Calculated properties

With DFT-PBE, we obtain for YScO3 [P3m1, trigonal] a hole effective mass (harmonic mean over directions) of 0.917 m_e.
Calculations on ZrPdSe4 [P2/m, monoclinic] with rev-vdW-DF2 yield an average distance from the Se site to its 3 nearest neighbors of 2.634 angstrom.
Calculations on Mo5B6 [Cmmm] (-3% biaxial strain in the (001) plane) with DFT (r2SCAN) yield a density of states within about 0.4 eV of the Fermi energy of 0.402 states/eV per atom.
With DFT-PBEsol, we obtain for Sr2LaNbO6 [Pmm2, orthorhombic] (remark: without LO-TO splitting) a highest phonon wavenumber at q = 0 (without LO–TO splitting) of 768 1/cm.
With DFT (LDA), we obtain for SiO2 [I41/amd] a computed electronic band gap of 5.8 eV. When SiO2 (hexagonal, P3121) is measured, the band gap is 8.9 eV (direct).
Calculations on CSi2O6 [C2, monoclinic] with GW (G₀W₀@PBE) yield a computed direct gap Eg,dir of 9.382 eV.
Calculations on Nb (under an applied pressure of 2 GPa) with GFN1-xTB (tight binding) yield a compression modulus of 114 GPa. In experiments on Nb (Im-3m) at ambient pressure, the bulk modulus is 170 GPa (polycrystal, 293 K).
Calculations on SiC [P-6m2, hexagonal] (uniaxial strain ε = +1% along [1-100]) with LAK (remark: doubtful) yield a hole effective mass (harmonic mean over directions) of 0.807 m_e. When unstrained SiC (4H, P63mc) is measured, the hole mass is 1 m_e (density-of-states).
With DFT-PBE, we obtain for SrCaScIrO6 [F-43m, cubic] a density of states within about 0.2 eV of the Fermi energy of 0.555 states/eV per atom and a maximum site-projected spin moment of 0.001 μ_B.
With DFT-PBE, we obtain for InGaAl2N4 [Cm] a volume of 12 Å3/atom.
Calculations on CdHg2Te3 [Imm2] (+1.2% biaxial strain in the (001) plane) with DFT-PBEsol yield an a-axis length of 4.666 angstrom, a lattice parameter b of 13.97 angstrom, a c of 6.388 angstrom, a theoretical density of 7.146 g/cc, an average distance from each atom to its closest neighbor of 2.823 angstrom and a min. Cd–1NN distance of 2.821 angstrom.
Calculations on GeSiO4 [P321, trigonal] with PBE0 yield a computed direct gap Eg,dir of 6.696 eV.
With DFT (r2SCAN), we obtain for a sheet of TaNbMo2Se8 (+1.5% uniaxial strain in its plane, at right angles to a shortest lattice vector, other dimensions held) a computed electronic band gap of 0.0 eV.
With DFT-PBEsol, we obtain for Ag2O [Fm-3m, cubic] a volume of 15 Å3/atom. In experiments on Ag2O (Pn-3m), the volume is 17.98 Å³/atom (diffraction).
With SevenNet-l3i5+D3(BJ) (machine-learned potential), we obtain for Zn3ScGaO6 [R3m] a lowest optical phonon frequency at Γ (imaginary shown as negative) of 56.35 1/cm.
With DFT-PBEsol, we obtain for Ag6PAs [P4/mmm] a ΔHf of 0.1 eV/atom.
With DFT-PBEsol, we obtain for WMoN2 [P3m1] (-1.5% biaxial strain in the (0001) plane) a strain perpendicular to the (0001) plane of 1.020 %.
Calculations on β-quartz GeO2 [P6222] (at 6 GPa) with rigid-ion Morse (force field) yield a volume of 16 Å3/atom. In the lab, GeO2 (P42/mnm) at ambient pressure shows a volume of 9.20 Å³/atom (diffraction).
Calculations on InGaAl2Sb4 [Cm, monoclinic] with SCAN yield a computed electronic band gap of 0.5 eV.
With hybrid DFT (HSE06), we obtain for Li4Cd2HfGeS8 [Pm, monoclinic] (under an applied pressure of 0.5 GPa) a computed direct gap Eg,dir of 3.714 eV.
Calculations on CaTiO3 [P4mm, tetragonal] (constrained to the PbTiO3 lattice) with GW (G₀W₀@PBE) yield a computed electronic band gap of 4.0 eV. Measurements on unstrained CaTiO3 (orthorhombic, Pnma) find a band gap of 3.6 eV.
Calculations on K2RuMoO6 [P4/mmm, tetragonal] with AM05 yield a density of states within about 0.2 eV of the Fermi energy of 0.346 states/eV per atom.
Calculations on Cu3GaN [Pm-3m, cubic] with SevenNet-0 (machine-learned potential) yield a ΔHf of 0.2 eV/atom.
Calculations on LiAgNb2O6 [R3, rhombohedral] with DFT-PBEsol (remark: doubtful: it includes the strain energy of another functional's geometry) yield a ΔHf of -2.2 eV/atom.
Calculations on CuGaI4 [I-4, tetragonal] ((001) biaxial strain, ε∥ = +2.25%, ε⊥ = 0) with GLLB-SC yield a CBM effective mass of 0.94 m_e.
Calculations on AlBN2 [Imm2, orthorhombic] (uniaxial strain ε = +0.8% along [010]) with r²SCAN+D3(BJ) yield an a-axis length of 2.667 angstrom, a lattice parameter b of 25.34 angstrom, a c of 4.539 angstrom, a theoretical density of 2.849 g/cc, an average distance from each atom to its closest neighbor of 1.622 angstrom and a min. N–1NN distance of 1.471 angstrom.
With DFT (LDA), we obtain for YAl3O6 [C2/m] a computed direct gap Eg,dir of 4.560 eV.
With LDA+SOC, we obtain for Pb3Si5Ge8 [Pmm2, orthorhombic] a density of states within about 0.4 eV of the Fermi energy of 0.155 states/eV per atom.
Calculations on LaScAl2O6 [I-42m, tetragonal] (under an applied pressure of 1.5 GPa) with DFT (r2SCAN) yield a hole effective mass (harmonic mean over directions) of 1.060 m_e.
With PBEsol+D3(BJ), we obtain for LaCeO3 [P3m1] a maximum site-projected spin moment of 0.780 μ_B.
Calculations on Mg3WO6 [R-3] with DFT (r2SCAN) yield a ΔHf of -2.8 eV/atom.
Calculations on CdZnGa4O8 [F-43m, cubic] with HSE06@PBE yield a computed direct gap Eg,dir of 3.599 eV.